Calculated properties

Calculations on B19 WIr (Pmma, no. 51) with GGA-PBEsol yield a volume of 14.7 Å³ per atom. When it is measured, the volume is 14.78 Å³/atom (diffraction).

Calculations on O_N in MgTi4InN2 (P-6m2, no. 187) (substituted fraction x = 1/8) with r²SCAN yield a lattice parameter a of 3.061 Å, a c lattice constant of 14.25 Å, an average distance from the dopant site to its 6 nearest neighbors of 2.119 Å and a lattice volume change on a per-atom basis of -0.370 %.

Calculations on neutral V_P (next to 3 Al and 1 In) in InAlPAs (P1, no. 1) (simulation box of 32 atoms) with r²SCAN yield a cell spin magnetic moment of 0.997 μB and a largest local magnetic moment (spin contribution) of 0.107 μB.

Calculations on Mn substituting for Ti in ilmenite NiTiO3 (R-3) (25% Mn) with HSE (remark: not the ground state) yield a lattice parameter a of 4.994 Å, a c lattice constant of 13.74 Å, an average distance from the dopant site to its 6 nearest neighbors of 1.910 Å and a lattice volume change on a per-atom basis of -1.453 %.

Calculations on the (001) surface of YMoO3 (Pnma, no. 62) (film thickness 10.4 Å) with GGA-PBEsol (remark: not the ground state; doubtful) yield a spin polarization ratio near the Fermi energy of -20.38 %.

With HSE, we obtain for the (010) surface of SrLaAgSTe2 (Cmcm) (7.2 Å film) a mean NN distance of 2.765 Å, a z_max − z_min of the slab's atomic positions of 4.937 Å and a shortest interatomic contact of 2.700 Å.

Calculations on a 2D form of CrSCl (Pmmn, no. 59) (1 ML) with LDA+U yield a magnetization M of 1.00 Bohr magnetons per atom.

Calculations on neutral Ge_Rh (11-fold site) in ZrRh3Ge2 (P6_3/mmc, no. 194) (simulation box of 36 atoms) with GGA-PBEsol yield a DOS within ~0.4 eV of E_F of 0.433 states/eV per atom.

With GGA-PBEsol, we obtain for neutral V_Ti in Ti3Ga2N (P4_132, no. 213) (24-atom supercell, referenced to the pure elements) an energy of formation of 3.03 eV.

With GGA-PBEsol, we obtain for Sr_Ca in CaAgAsO4 (I-4, no. 82) (substituted fraction x = 1/4) a ΔE_sub of 0.14 eV.

Calculations on the (11-20) surface of Nb3CrAl2C2 (P3m1, no. 156) (film thickness 7.6 Å) with r²SCAN (remark: doubtful) yield a surface energy of 2.49 J/m^2.

With rVV10, we obtain for a sheet of PtSn2V2Se10 (Cm) (1 layer) (remark: not the ground state; doubtful) a magnetization M of 0.04 Bohr magnetons per atom.

Calculations on RuIr6Ga (P4/mmm) with r2SCAN+D3(BJ)+SOC yield a DOS within ~0.4 eV of E_F of 0.668 states/eV per atom.

Calculations on Na_Ni in Ni2In3 (P-3m1, no. 164) (substituted fraction x = 1/12) with PET-OMat-S (machine-learned potential) yield a ΔE_sub of 1.47 eV.

With optPBE-vdW, we obtain for the (010) surface of NiCo2Se4 (C2/m) (3.5 Å film) a DOS within ~0.2 eV of E_F of 0.861 states/eV per atom.

With MS1, we obtain for IrRhNi2 (I-4m2, no. 119) a DOS within ~0.2 eV of E_F of 1.201 states/eV per atom and a mean carrier speed at the Fermi energy of 3.008 10⁵ m/s.